Computed values

Compound & Space group & Case & Method & Remark & Result & measured \\
\hline
Mo$_2$WNbS$_8$ & Pmm2 & - & PBEsol & - & DOS near E$_F$ (about ±0.4 eV) 0.226 states/eV per atom & - \\
Ti4Si3Ge & P2/m & Al substituting for Si (site 2 of 3), under -1% of biaxial strain in the (001) plane (on the ordered crystal's own axes), 8.33% Al & PBE & - & DOS near E$_F$ (about ±0.4 eV) 0.612 states/eV per atom & - \\
NbWTe₄ & P6̄m2 & substitutional iodine impurity at the tellurium site (next to 3 W), 6.25% I & LDA & - & DOS near E$_F$ (about ±0.4 eV) 0.496 states/eV per atom & - \\
Laves phase CsBi2 & Fd-3m & neutral Bi vacancy, 24-atom cell & PBEsol & doubtful & DOS near E$_F$ (about ±0.4 eV) 0.369 states/eV per atom & - \\
δ-SnAu & P6$_3$/mmc & neutral vacancy on the Au sublattice, supercell size: 32 atoms & optB88-vdW & - & DOS near E$_F$ (about ±0.4 eV) 0.366 states/eV per atom & - \\
ordered HfS$_{0.5}$SeTe$_{0.5}$ & P3m1 & Te-site As, 1 out of 4 & LDA & doubtful: the average over energy may be far from the value at the Fermi level itself, and can even change the other way & DOS near E$_F$ (about ±0.4 eV) 0.208 states/eV per atom & - \\
Ga$_2$GeSe & R3m & Ga-site Zn (next to 3 Ge and 1 Se), 1 out of 32 & PBE+D3(BJ) & - & DOS near E$_F$ (about ±0.4 eV) 0.166 states/eV per atom & - \\
WGeSi & Cm & neutral vacancy on the W sublattice (next to 8 Ge and 2 Si), supercell size: 36 atoms & AM05 & - & DOS near E$_F$ (about ±0.4 eV) 0.189 states/eV per atom & - \\
Zr$_2$HfN$_3$ & Immm & - & PBEsol & - & DOS near E$_F$ (about ±0.4 eV) 0.318 states/eV per atom & - \\
BiIn$_2$Pd$_2$ & P3m1 & In-site Pb (site 4 of 4), dopant: Pb, 8.33% & PBE & - & DOS near E$_F$ (about ±0.4 eV) 0.432 states/eV per atom & - \\
Pt7Au & Fm-3m & neutral Au-on-Pt antisite (next to 12 Pt), 32-atom cell & PBE & - & DOS near E$_F$ (about ±0.4 eV) 1.221 states/eV per atom & - \\
Fe2Co3Pt3 & P-4m2 & - & r2SCAN & - & DOS near E$_F$ (about ±0.4 eV) 0.626 states/eV per atom; degree of spin polarisation around E$_F$ -56.21 %; largest atomic spin magnetic moment 3.270 μB & - \\
MoTaSSe$_3$ & P3m1 & neutral vacancy on the Ta sublattice, supercell size: 24 atoms & r2SCAN+rVV10 & - & DOS near E$_F$ (about ±0.4 eV) 0.234 states/eV per atom & - \\
ordered Zr$_{0.5}$Ti$_{0.5}$Pb & Pmma & Ti-site W, dopant: W, 25% & revPBE & - & DOS near E$_F$ (about ±0.4 eV) 0.667 states/eV per atom & - \\
C49 hafnium disilicide & - & - & PBE & - & DOS near E$_F$ (about ±0.4 eV) 0.245 states/eV per atom & - \\
Cu & Fm-3m & Ag substituting for Cu, 12.5% Ag & vdW-DF-cx & doubtful: the k-mesh, or the interpolation on it, may be too coarse & DOS near E$_F$ (about ±0.4 eV) 0.307 states/eV per atom & - \\
Si$_3$CGe$_2$ & I$\bar{4}$m2 & - & PBE+D2 & - & DOS near E$_F$ (about ±0.4 eV) 0.127 states/eV per atom & - \\
rhombohedral antimony & - & substitutional In dopant, 1 out of 32 & PBEsol & - & DOS near E$_F$ (about ±0.4 eV) 0.247 states/eV per atom & - \\
HfTi$_2$CN$_2$ & P$\bar{3}$m1 & neutral vacancy on the Hf sublattice, supercell size: 24 atoms & optB88-vdW & - & DOS near E$_F$ (about ±0.4 eV) 0.227 states/eV per atom & - \\
NiCo$_2$Ti$_3$Si$_2$Ge & Pm & - & revTPSS & - & DOS near E$_F$ (about ±0.4 eV) 0.774 states/eV per atom & - \\
Hg$_6$ScZr & P$\bar{6}$m2 & - & r2SCAN & - & DOS near E$_F$ (about ±0.4 eV) 0.511 states/eV per atom & - \\
ZnSnN$_2$ (zinc tin nitride) & P$\bar{6}$m2 & - & PBEsol & doubtful & DOS near E$_F$ (about ±0.4 eV) 0.106 states/eV per atom & - \\
AgSe$_3$ & Im$\bar{3}$m & - & PBE & doubtful & DOS near E$_F$ (about ±0.4 eV) 0.514 states/eV per atom & - \\
MnB2 & P6/mmm & - & PBE & not the ground state & DOS near E$_F$ (about ±0.4 eV) 0.370 states/eV per atom; degree of spin polarisation around E$_F$ 0.20 %; largest atomic spin magnetic moment 1.816 μB & ordered moment 2.6 μB (powder, for Mn, neutron diffraction) \\
TiWSiGe & Pmm2 & - & WC & - & DOS near E$_F$ (about ±0.4 eV) 0.465 states/eV per atom & - \\
Nb$_3$TaC$_3$ & R3m & Ta-site W, 1 out of 4 & PBE & - & DOS near E$_F$ (about ±0.4 eV) 0.390 states/eV per atom & - \\
Al$_{11}$La$_3$ & C2/m & - & r2SCAN+D3(BJ) & - & DOS near E$_F$ (about ±0.4 eV) 0.330 states/eV per atom & - \\
ordered Ge$_{0.75}$Sn$_{0.25}$ & P$\bar{4}$m2 & - & r2SCAN & - & DOS near E$_F$ (about ±0.4 eV) 0.051 states/eV per atom & - \\
PbSnZr$_2$H$_6$ & Amm2 & - & LDA & - & DOS near E$_F$ (about ±0.4 eV) 0.208 states/eV per atom & - \\
Al$_2$Li$_3$ & R$\bar{3}$m & Al-site Sn, biaxially strained by +1% in the (0001) plane ({111} in cubic notation), substituted fraction 1/14 & PBE & - & DOS near E$_F$ (about ±0.4 eV) 0.181 states/eV per atom & - \\
PdCdLi$_2$ & Fm$\bar{3}$m & - & PBEsol & - & DOS near E$_F$ (about ±0.4 eV) 0.266 states/eV per atom & - \\
NbW3Te3SSe4 & - & sheet & r2SCAN & - & DOS near E$_F$ (about ±0.4 eV) 0.387 states/eV per atom; enthalpy of mixing from the two-dimensional end members NbW$_3$S$_4$Se$_4$ and NbW$_3$Te$_4$Se$_4$ of the same structure type 2.344 meV atom⁻¹ & - \\